With PBEsol, we obtain for PbAgBi (Cmc21) a unit-cell edge length a of 4.885 angstrom, a lattice constant b of 8.393 angstrom, a unit-cell edge length c of 7.943 angstrom, a mass density of 10.69 g cm⁻³, a mean distance to the closest neighbouring atom of 2.968 angstrom and an average nearest-neighbor distance around Pb (CN = 14) of 3.549 angstrom.
With HSE06, we obtain for Hf₂Ni₁₂Si₇ (P3̄, #147) a near-Fermi-level density of states (DOS, window half-width ≈ 0.4 eV) of 0.348 states/eV per atom.
With r2SCAN, we obtain for the (1 0 0) surface plane of Bi₄Sc₅Te (I4/m, #87) (9.3 Å thick film) a surface energy per unit area of 0.69 J m-2.
Calculations on the (0 0 1) surface plane of Nb₁₁Ta (Immm, #71) (9.8 Å thick film) with HSE06 yield a work function Φ of 3.49 eV.
Calculations on Zn_As in AsLaPt (P6₃/mmc, #194) (substituted fraction x = 1/12) with PBEsol yield a near-Fermi-level density of states (DOS, window half-width ≈ 0.4 eV) of 0.355 states/eV per atom.
Calculations on Lu substituting for Sc in ScVFe4 (F-43m) (1 in 4) with PBEsol+DMFT yield a largest persistent d-electron local moment in the paramagnet of 1.103 μB and a max. d-shell μ_inst of 2.237 μB.
With HSE06, we obtain for N_O (site 1 of 3) in γ-trititanium pentoxide (C2/c, #15) (substituted fraction x = 1/20) a substitution energy E_sub of 2.34 eV.
With PBEsol, we obtain for Cd5SeTe4 (Imm2) a formation energy per atom of -0.41 eV atom⁻¹.
Calculations on the (1 0 0) surface plane of Cd₅HgTe₆ (C2, #5) (13.8 Å thick film) with Stillinger-Weber (force field) yield a surface energy per unit area of 0.59 J m-2.
With r2SCAN, we obtain for the (0 1 0) surface plane of Na₂S₃U (C2/m, #12) (11.9 Å thick film) a net spin moment of 0.33 μB per atom.
With HSE06, we obtain for Cl_F (2-fold site) in a sheet of F₂OPt (substituted fraction x = 1/16) a unit-cell edge length a of 4.940 angstrom, a lattice constant b of 4.988 angstrom, a thickness between the outermost atoms of 5.755 angstrom, an average nearest-neighbor distance at the 2-coordinate dopant site of 2.272 angstrom and an areal strain based on area per atom of 1.373 %.
With HSE06, we obtain for stannite copper zinc germanium sulfide (I4̄2m, #121) a calculated largest spacing between adjacent energy levels near the Fermi level of 1.695 eV and a calculated ε(lowest unoccupied) − ε(highest occupied) of 1.695 eV. Measurements on Cu2ZnGeS4 (I-42m) find a band gap of 2.25 eV (stannite, 300 K, direct).
Calculations on the (001) surface of UMoC2 (Pnma) (11.0 Å film) with LDA (VWN) yield a near-Fermi-level density of states (DOS, window half-width ≈ 0.2 eV) of 1.255 states/eV per atom.
With r2SCAN, we obtain for the (1 0 0) surface plane of HfPt₇ (I4/mmm, #139) (7.9 Å thick film) a mean distance to the closest neighbouring atom of 2.730 angstrom, a slab thickness between the outermost nuclei of 5.986 angstrom and a shortest interatomic distance of 2.698 angstrom.
Calculations on a film, in (110) orientation, of BaCaZn (approximately 11 Å thick, with La on the outermost Ba sites) with r2SCAN yield a near-Fermi-level density of states (DOS, window half-width ≈ 0.2 eV) of 1.043 states/eV per atom.
Calculations on CGe₃ (Imm2, #44) with TPSS yield a V/N of 17.6 Å³/atom.
Calculations on a neutral C vacancy (site 4 of 5) in Ta3TiVC5 (R3m) (40-atom cell, from the pure elements) with r2SCAN yield a defect formation enthalpy ΔH_f of 1.19 eV.
Calculations on AgGa₂NaS₄ (I4̄, #82) with r2SCAN yield a unit-cell edge length a of 5.982 angstrom and a unit-cell edge length c of 9.913 angstrom.
Calculations on Ta_Mo in MoNbTi (P3m1, #156) (substituted fraction x = 1/9) with r2SCAN yield a near-Fermi-level density of states (DOS, window half-width ≈ 0.4 eV) of 1.105 states/eV per atom.
With BEEF-vdW, we obtain for Zn_Al (site 3 of 3) in Al₁₂Sr (C2/m, #12) (substituted fraction x = 1/24) (remark: doubtful: it includes the strain energy of another functional's geometry) a substitution energy E_sub of -0.02 eV.
Calculations on Ta_Se in AgAlO₈Se₂ (C2/m, #12) (substituted fraction x = 1/8) with rMS-RPBEl (remark: doubtful: it includes the strain energy of another functional's geometry) yield a substitution energy E_sub of -6.21 eV.
Calculations on Ru_W[0] in O₅RuW (Pmma, #51) (28-site supercell) with r2SCAN+rVV10 yield a near-Fermi-level density of states (DOS, window half-width ≈ 0.4 eV) of 0.365 states/eV per atom.
With PBEsol, we obtain for V_Li[0] in AgIr₂LiO₆ (R3, #146) (relative to the pure elements, supercell of 40 atoms) a defect formation enthalpy ΔH_f of 3.66 eV.
With r2SCAN+D3(BJ)-ATM, we obtain for V_Ca[0] (6-fold site) in As₃Ca₂Zn₂ (P1̄, #2) (relative to the pure elements, supercell of 28 atoms) a defect formation enthalpy ΔH_f of 4.05 eV.
With vdW-DF-cx, we obtain for Li_Cu[0] in CuLi₅O₄ (C2/m, #12) (40-site supercell) a total magnetic moment per cell of 2 μB and a highest spin moment of any atom of 0.363 μB.
With PBEsol, we obtain for Cs2Ga3 (I4/mmm) (remark: without LO-TO splitting) a highest phonon wavenumber at q = 0 (without LO–TO splitting) of 257 1/cm.
Calculations on the (1 1 0) surface plane of Sr₂SnO₄ (strontium orthostannate) (Cmce, #64) (10.4 Å thick film) with HSE06 yield a calculated direct band gap of 3.916 eV. When bulk Sr2SnO4 (Cmce) is measured, the optical gap is 4.6 eV (roughly, at an unstated temperature, by optical absorption).
Calculations on HfTiVTa2C5 (Pm) with r2SCAN yield a V/N of 10.8 Å³/atom.
With optB88-vdW, we obtain for the (1 1 0) surface plane of CuHfZr₂ (P4/mmm, #123) (8.9 Å thick film) a work function Φ of 4.05 eV.
With PBEsol+SOC, we obtain for the (3 1 1) surface plane of NpO₂ (neptunium dioxide) (Fm3̄m, #225) (8.0 Å thick film) a surface energy per unit area of 1.70 J m-2.
Calculations on the (010) surface of BaV2O6 (P21/c) (10.6 Å film) with HSE06 yield a calculated band gap of 3.55 eV.
With r2SCAN, we obtain for Zr2PdPt3Si4 (C222) a mass density of 10.24 g cm⁻³, a mean distance to the closest neighbouring atom of 2.481 angstrom, a unit-cell edge length a of 5.632 angstrom, a lattice constant b of 10.12 angstrom, a unit-cell edge length c of 5.611 angstrom and an average nearest-neighbor distance around Pt (CN = 4) of 2.433 angstrom.